## ZrCu2Ag in Fm-3m
MACE-MPA-0 (machine-learned potential) results
polycrystalline shear modulus in the Voigt-Reuss-Hill approximation: 37.84 GPa
VRH-averaged elastic modulus E: 102.2 GPa
elastic tensor component C11: 132.3 GPa
elastic tensor component C12: 104.0 GPa
elastic tensor component C44: 71.27 GPa
polycrystalline Poisson's ratio ν (Hill average): 0.350

## rock-salt GaN in Fm-3m
GFN1-xTB (tight binding) results
polycrystalline shear modulus in the Voigt-Reuss-Hill approximation: 65.77 GPa
VRH-averaged elastic modulus E: 165.7 GPa
elastic tensor component C11: 209.8 GPa
elastic tensor component C12: 67.77 GPa
elastic tensor component C44: 62.50 GPa
polycrystalline Poisson's ratio ν (Hill average): 0.260
expt.: GaN (P63mc): shear modulus 118 GPa, Young's modulus 295 GPa (nanoindentation), Poisson's ratio 0.23 (biaxial strain, survey of literature data, x-ray lattice strain)

## In2GaP2As in Imm2, No. 44
PBE results
polycrystalline shear modulus in the Voigt-Reuss-Hill approximation: 33.94 GPa
VRH-averaged elastic modulus E: 85.67 GPa
polycrystalline Poisson's ratio ν (Hill average): 0.262
empirically estimated Vickers hardness: 5.125 GPa
longitudinal sound velocity vl (polycrystalline): 4.731 km s⁻¹

## InGaPBi in Pmm2, No. 25
PET-OMat-S (machine-learned potential) results
polycrystalline shear modulus in the Voigt-Reuss-Hill approximation: 15.79 GPa
VRH-averaged elastic modulus E: 42.27 GPa

## ordered In0.4Ga0.4Al0.2As in R3m, No. 160
PET-MAD-S 1.6 (machine-learned potential) results
polycrystalline shear modulus in the Voigt-Reuss-Hill approximation: 33.04 GPa
VRH-averaged elastic modulus E: 83.84 GPa
elastic tensor component C11: 108.1 GPa
elastic tensor component C12: 38.23 GPa
elastic tensor component C13: 31.75 GPa
elastic tensor component C33: 124.4 GPa

## R8 elemental silicon in R-3, No. 148
EDIP (force field) results
remark: doubtful: it relaxed to a cell whose proportions differ from the given one's by over 8%
polycrystalline shear modulus in the Voigt-Reuss-Hill approximation: 12.37 GPa
VRH-averaged elastic modulus E: 35.65 GPa
energy relative to the Ia-3 phase: 47.88 meV per atom
polycrystalline Poisson's ratio ν (Hill average): 0.441
empirically estimated Vickers hardness: 1.867 GPa
longitudinal sound velocity vl (polycrystalline): 6.840 km s⁻¹
expt.: Si (Fd-3m): shear modulus 66.5 GPa, Young's modulus 170 GPa (single crystal, bulk value), longitudinal speed of sound 8.97 km/s; Si (cubic, Fd-3m): Knoop hardness 1150 kgf/mm² (298 K); Si (phase not stated): Poisson's ratio 0.22 (single crystal, listed for {111} silicon)

## rutile SnO2 in P42/mnm
SevenNet-0 (machine-learned potential) results
polycrystalline shear modulus in the Voigt-Reuss-Hill approximation: 77.34 GPa
VRH-averaged elastic modulus E: 201.1 GPa
elastic tensor component C11: 206.8 GPa
elastic tensor component C12: 136.6 GPa
elastic tensor component C13: 128.7 GPa
elastic tensor component C33: 339.7 GPa
expt.: shear modulus 101.8 GPa (single crystal, average of measured elastic constants), Young's modulus 233 GPa, C11 262 GPa (single crystal, ultrasonic pulse superposition), C12 177 GPa (single crystal, ultrasonic pulse superposition), C13 155.5 GPa (single crystal), C33 449.6 GPa (single crystal)

## yttrium(III) fluoride in Pm-3m, No. 221
PET-OMAD-S (machine-learned potential) results
polycrystalline shear modulus in the Voigt-Reuss-Hill approximation: 29.16 GPa
VRH-averaged elastic modulus E: 77.46 GPa
elastic tensor component C11: 201.9 GPa
elastic tensor component C12: 11.94 GPa
elastic tensor component C44: 9.39 GPa
polycrystalline Poisson's ratio ν (Hill average): 0.329

## Co3PdSi4 (cobalt palladium silicide) in R3, No. 146
GFN1-xTB (tight binding) results
polycrystalline shear modulus in the Voigt-Reuss-Hill approximation: 55.41 GPa
VRH-averaged elastic modulus E: 149.3 GPa
elastic tensor component C11: 244.2 GPa
elastic tensor component C12: 135.7 GPa
elastic tensor component C13: 126.3 GPa
elastic tensor component C33: 211.4 GPa

## ordered Sc0.5In0.375Ga0.125N in Pm, No. 6
MACE-MPA-0 (machine-learned potential) results
polycrystalline shear modulus in the Voigt-Reuss-Hill approximation: 99.30 GPa
VRH-averaged elastic modulus E: 250.2 GPa
polycrystalline Poisson's ratio ν (Hill average): 0.260
longitudinal sound velocity vl (polycrystalline): 7.040 km s⁻¹
polycrystalline transverse sound velocity: 4.009 km s⁻¹
ΘD (elastic): 581.7 K

## ordered Ga0.5Al0.5Sb in R3m, No. 160
PET-OMat-S (machine-learned potential) results
polycrystalline shear modulus in the Voigt-Reuss-Hill approximation: 29.03 GPa
VRH-averaged elastic modulus E: 72.43 GPa
elastic tensor component C11: 91.29 GPa
elastic tensor component C12: 28.61 GPa
elastic tensor component C13: 23.44 GPa
elastic tensor component C33: 97.18 GPa

## In3PAs2 in P3m1, No. 156
PET-MAD-S 1.6+D3(BJ) (machine-learned potential) results
polycrystalline shear modulus in the Voigt-Reuss-Hill approximation: 25.52 GPa
VRH-averaged elastic modulus E: 67.15 GPa
elastic tensor component C11: 101.0 GPa
elastic tensor component C12: 43.52 GPa
elastic tensor component C13: 37.16 GPa
elastic tensor component C33: 109.4 GPa